Computed values

We ran hybrid DFT (HSE06) on a (100)-oriented film of Fe7Ni3 (~13 Å thick ({110} of the parent cubic lattice), outermost Fe replaced by Ru) (remark: doubtful) and found that its work function is 4.37 eV. We ran DFT (PBEsol) on B2C2Sr (I4/mcm) and found that its shear modulus (Hill average) is 96.65 GPa, its Young's modulus (Hill average) is 233.9 GPa, its elastic constant C11 is 384.1 GPa, its elastic constant C12 is 196.6 GPa and its elastic constant C13 is 25.36 GPa. We ran DFT (PBEsol) on ordered NaSn0.5Ge0.5F2Br (Pm) (remark: doubtful) and found that its hole mass (harmonic mean over directions) is 1.271 m_e. We ran hybrid DFT (HSE06) on GaGeO3 (P-31m) and found that its theoretical band gap is 3.92 eV. We ran HSE03 on La2PTe (Pmmn) and found that its density of states within about 0.4 eV of the Fermi level is 0.320 states/eV per atom, its shear modulus (Hill average) is 37.05 GPa, its Young's modulus (Hill average) is 93.49 GPa, its highest zone-centre vibration of the computed cell is 262.1 cm⁻¹, its Poisson's ratio (Hill average) is 0.262 and its longitudinal speed of sound in a polycrystal is 4.405 km/s. We ran r²SCAN+D3(BJ)-ATM on phosphorus substituting for oxygen (P_O) (site 7 of 9) in La2O9W2 (P-1) (1-in-18 replacement) and found that its theoretical widest gap near the Fermi level is 1.487 eV and its theoretical gap between filled and empty levels is 1.487 eV. When a Ba4BiOSb(100) slab (I4mm) (5.2 Å slab) is calculated with MACE-MPA-0 (machine-learned potential), the surface energy is 0.33 J/m2. We ran DFT (PBEsol) on chlorine substituting for selenium (Cl_Se) in Li3SSe3Ta (R3m) (1-in-12 replacement) and found that its net spin moment of the cell is 1 μB and its largest spin moment on one atom is 0.381 μB. We ran vdW-DF-C09 on an Ag3LaZn2(10-10) slab (P6_3/mmc) (3.9 Å slab) and found that its density of states within about 0.2 eV of the Fermi level is 0.602 states/eV per atom. When a neutral missing niobium atom (V_Nb) (site 2 of 2) in C6CrNb4Zr (P2/m) (24-atom cell, chemical potentials of the pure elements) is calculated with MACE-MPA-0 (machine-learned potential) (remark: not the ground state), the formation energy is 5.55 eV. When an IrLa2(10-10) slab (P-3m1) (7.3 Å slab) is calculated with hybrid DFT (HSE06), the theoretical band gap is 0.00 eV. We ran HSEsol on an AlCu2LaMg(100) slab (I-4m2) (8.3 Å slab) and found that its work function is 3.42 eV. We ran DFT (PBEsol) on Sc3PdCu2Zn3 (P-62m) (remark: doubtful: the k-mesh, or the interpolation on it, may be too coarse) and found that its lattice constant a is 7.061 Å and its lattice constant c is 3.347 Å. We ran hybrid DFT (HSE06) on platinum substituting for nickel (Pt_Ni) in CuGaLaNi (R3m) (1-in-8 replacement) and found that its substitution energy is -1.30 eV. When a neutral Rh-on-Cu antisite in CuRhF6 (R-3) (32-atom cell) is calculated with M06-SX, the theoretical widest gap near the Fermi level is 2.588 eV, the theoretical gap between filled and empty levels is 1.420 eV, the net spin moment of the cell is 6 μB and the largest spin moment on one atom is 1.184 μB. We ran MACE-MPA-0 (machine-learned potential) on a neutral Al vacancy (site 2 of 6) in Ru3NiAl6 (Amm2) (30-atom cell, from the pure elements) and found that its formation energy is 2.00 eV. We ran PET-OMAD-S (machine-learned potential) on C2CuK (P4/mmm) and found that its volume is 21.9 Å³/atom. Experiment gives C2CuK (P42/mmc) a volume of 22.92 Å³/atom (diffraction). We ran DFT (PBEsol) on BaPtZn (P6_3/mmc) and found that its density of states within about 0.4 eV of the Fermi level is 0.434 states/eV per atom. When a neutral antimony antisite on the phosphorus site (Sb_P) (site 5 of 5) in ordered In0.5Al0.5P0.625Sb0.375 (Pm) (supercell size: 64 atoms) is calculated with hybrid DFT (HSE06), the theoretical widest gap near the Fermi level is 0.821 eV and the theoretical gap between filled and empty levels is 0.821 eV. When ordered InP0.2As0.2Sb0.6 (Imm2) is calculated with DFT (PBEsol), the shear modulus (Hill average) is 22.75 GPa, the Young's modulus (Hill average) is 59.05 GPa, the Poisson's ratio (Hill average) is 0.298, the Vickers hardness (empirical estimate) is 3.436 GPa, the longitudinal speed of sound in a polycrystal is 3.776 km/s and the transverse speed of sound in a polycrystal is 2.027 km/s. We ran DFT (r2SCAN) on a BeGeTe4Tl2(001) slab (I-42m) (6.5 Å slab) and found that its electron affinity is 4.41 eV. We ran hybrid DFT (HSE06) on ruthenium substituting for germanium (Ru_Ge) in hexagonal GeSb4Te7 (P-3m1) (1-in-4 replacement) (remark: doubtful: it includes the strain energy of another functional's geometry) and found that its substitution energy is -0.01 eV. We ran DFT (r2SCAN) on arsenic substituting for phosphorus (As_P) in CrVO4-type AlO4P (1-in-8 replacement) (remark: doubtful) and found that its substitution energy is 4.17 eV. When gallium substituting for cadmium (Ga_Cd) (site 5 of 5) in Cd5Se5TeZn (Pmm2) (1-in-10 replacement) is calculated with DFT (PBEsol) (remark: doubtful), the net spin moment of the cell is 0.108 μB and the largest spin moment on one atom is 0.023 μB. When neutral interstitial oxygen (O_i) in IO6PtRb (P312) (supercell size: 27 atoms) is calculated with SOGGA, the theoretical widest gap near the Fermi level is 1.769 eV and the theoretical gap between filled and empty levels is 1.769 eV. When Hg2ZnTe3 (Cc) is calculated with PET-OMAD-S (machine-learned potential), the lowest optical phonon at the zone centre (negative if imaginary) is 16.57 cm⁻¹. We ran DFT (r2SCAN) on Pb substituting for Na in CsNa2TaS4 (I-42m) (1 in 8) and found that its lattice constant a is 7.341 Å, its lattice constant c is 8.863 Å, its mean distance from the doped site to its 4 nearest neighbours is 2.972 Å and its change in volume per atom is 0.740 %. We ran HISS+SOC on At4MgSn (C2/m) and found that its theoretical band gap is 1.62 eV. When Ir5InGa4 (P4/mmm) is calculated with DFT (PBEsol), the formation energy is -0.34 eV/atom. We ran hybrid DFT (HSE06) on NiRu4 (Immm) and found that its density of states within about 0.2 eV of the Fermi level is 0.664 states/eV per atom. When Cu2P (P4/nmm) is calculated with DFT (PBEsol), the volume is 12.6 Å³/atom. We ran DFT (r2SCAN) on palladium substituting for cobalt (Pd_Co) in CoErIn5 (P4/mmm) (1-in-4 replacement) (remark: doubtful: it includes the strain energy of another functional's geometry) and found that its substitution energy is -1.43 eV.